HSE predicts that yttrium orthoborate (space group Cmcm, no. 63) has a computed VBM–CBM gap of 7.10 eV.
GGA-PBEsol predicts that GdZnGaGe2 (space group P3m1) has a modulus of rigidity of 23 GPa and a Young's modulus (Y) of 62 GPa.
r²SCAN gives La1 Nb2 O7 Rb2 (space group Cmcm, no. 63) a crystallographic density Dx of 5.54 g/cc, a ΔE vs. competing phases of -25 meV atom⁻¹, an E_coh per atom of 6.10 eV/atom and a D(EF) of 0.10 per eV per atom.
r2SCAN+rVV10 gives Be2TeS (space group I-42d) an incompressibility of 77 GPa.
r2SCAN+U predicts that O4 Ti1 V2 (space group P-1, no. 2) has a magnetization M of 0.00 μ_B/atom.
r²SCAN predicts that B3 Cu1 Li3 O7 (space group P-1, no. 2) has a volume of 9.7 Å3/atom.
r²SCAN predicts that Ti6Ge5 (space group Ibam) has a volume of 15.9 Å3/atom. As measured, it has a volume of 16.00 Å³/atom (diffraction).
diffusion Monte Carlo on cohesion (with LDA's fixed nodes) gives Cs2TeO4 (space group Pnma) a DMC cohesive energy of 3.53 eV/atom.
r²SCAN predicts that Cs2HfS3 (space group Cmcm) has a crystallographic density Dx of 4.44 g/cc, a ΔE vs. competing phases of -79 meV atom⁻¹ and an E_coh per atom of 4.54 eV/atom.
r²SCAN predicts that Al3 Si1 Y2 (space group P6/mmm, no. 191) (nonmagnetic calculation) has a crystallographic density Dx of 3.74 g/cc, an E_coh per atom of 4.53 eV/atom and a D(EF) of 0.296 per eV per atom.
r²SCAN gives Ni1 Sb2 Sn1 (space group Immm, no. 71) a crystallographic density Dx of 7.31 g/cc, a ΔE vs. competing phases of 40 meV atom⁻¹, an E_coh per atom of 3.33 eV/atom and a D(EF) of 0.37 per eV per atom.
r²SCAN gives Cu4 Ga1 Ni15 (space group P4/mmm, no. 123) a computed VBM–CBM gap of 0.00 eV.